First-principles data

PBEsol gives MgGeTi2O6 [R3] (ε_biax = +1.5% in the (11-20) plane) a calculated smallest direct gap of 1.986 eV. In the lab, InN (F-43m) shows a band gap of 0.61 eV (zincblende, direct). HSE06 predicts that InN [F-43m] has a calculated smallest direct gap of 0.383 eV. In experiments on ZrO2 (monoclinic, P21/c), the smallest direct gap is 5.3 eV (electron energy loss spectroscopy). rSCAN predicts that cubic ZrO2 [Fm-3m] has a calculated smallest direct gap of 4.322 eV. PBE predicts that NaTaS3 [R3c] has a calculated smallest direct gap of 1.058 eV. optB88-vdW gives CaPbTe2 [P4/mmm] (+2.4% (001) biaxial strain, out-of-plane dimension fixed) a calculated smallest direct gap of 1.173 eV. In the lab, unstrained YTaO4 (C2/c) shows an optical gap of 5.0 eV (single crystal, absorption edge from Tauc plots of polarized transmittance). HSE06@PBE predicts that YTaO4 [P21] (ε_biax = +0.5% in the (010) plane) has a calculated smallest direct gap of 5.252 eV. Experiment gives PbTe (Fm-3m) a smallest direct gap of 0.32 eV (rocksalt, 300 K). GW (G0W0 from PBE) predicts that rock-salt PbTe [Fm-3m] has a calculated smallest direct gap of 0.949 eV. HSE06@PBE predicts that NaYO2 [I41/amd] has a calculated smallest direct gap of 5.803 eV. HSE06@PBE gives Ga2InP3 [P3m1] a calculated smallest direct gap of 1.755 eV. PBE+D3(BJ) gives GaAlAsSb [Pmm2] (+2% [100] uniaxial strain, lateral dimensions fixed) (remark: doubtful: the gap is so narrow that the bands may be crossed or inverted) a calculated smallest direct gap of 0.129 eV. In the lab, AlN (F-43m) shows a smallest direct gap of 5.93 eV (film, spectroscopic ellipsometry). GW (G0W0 from PBE) predicts that 3C-AlN (+2.4% [111] uniaxial strain, lateral dimensions fixed) has a calculated smallest direct gap of 5.249 eV. Measurements on unstrained ZnSe0.5Te0.5 (alloy, F-43m) find a band gap of 2.3 eV. HSE06@PBE predicts that Zn2SeTe [P3m1] (shear strain of +4.5% between the [1-100] and [0001] directions) has a calculated smallest direct gap of 1.337 eV.